DFT results

DFT (PBEsol) gives Cd1 Hf1 Ta1 in P4/nmm a D(E) averaged from about 0.2 eV below to about 0.2 eV above EF of 0.693 states/eV per atom, a VRH shear modulus G of 42.82 GPa, a Hill-averaged Young's modulus of 114.0 GPa, a C11 of 160.8 GPa, a C12 of 96.65 GPa and a C13 of 101.1 GPa.

DFT (PBEsol) gives cubic antiperovskite Sr₃GeO a mean atomic volume of 25.1 Å^3/atom. Experiment gives Sr3GeO (Pnma) a volume of 25.73 Å³/atom (diffraction).

HISS gives As4 Be2 Si1 Sn1 in I4̄ (+0.8% biaxial strain in the (110) plane) a wavenumber of the lowest-lying optical phonon at the Brillouin zone centre (negative if imaginary) of 108.4 1/cm.

PET-OMAD-S (machine-learned potential) predicts that ordered Ga₀.₅Al₀.₅P in R3m (+1.5% biaxial strain in the (0001) plane) (remark: without LO-TO splitting) has a maximum zone-center phonon frequency (no LO-TO splitting) of 418 1/cm.